monoclinic In2GaYN4 (Pm, No. 6) / GGA-PBEsol (remark: without LO-TO splitting) / highest zone-center phonon frequency: 630 cm-1
orthorhombic NbTi3O8 (Pmm2, No. 25), +1.2% biaxial strain in the (010) plane / r2SCAN meta-GGA (remark: doubtful) / density of states within about 0.4 eV of the Fermi level: 0.318 states/eV per atom
PbSn2SSe2 (P3m1) / PET-OMAD-S (machine-learned potential) / shear modulus (Hill average): 23.32 GPa / Young's modulus (Hill average): 61.03 GPa / elastic constant C11: 85.01 GPa / elastic constant C12: 31.04 GPa / elastic constant C13: 45.29 GPa / elastic constant C33: 65.28 GPa
As4S4TeSe (Imm2), -1.5% uniaxial strain along [100] / DFT-LDA (remark: doubtful: it relaxed to a cell whose proportions differ from the given one's by over 8%) / volume: 23.2 Å³/atom
tetragonal ordered InSb0.5As0.5 (P-4m2, No. 115) / GGA-PBE / volume: 32.8 Å³/atom
rhombohedral TaNbCN (R3m, No. 160) / DFT-LDA (remark: doubtful: it includes the strain energy of another functional's geometry) / formation energy: -1.06 eV/atom
monoclinic HfZr4V2N7 (Cm, No. 8), -1% biaxial strain in the (001) plane / PET-MAD-S 1.6 (machine-learned potential) / energy relative to the unstrained cell: 3.213 meV/atom / mean in-plane stress, positive in tension: -4.638 GPa
trigonal CsVMo2O8 (P-3m1, No. 164) / GGA-PBEsol / volume: 18.4 Å³/atom; vs measured: volume 18.45 Å³/atom (diffraction)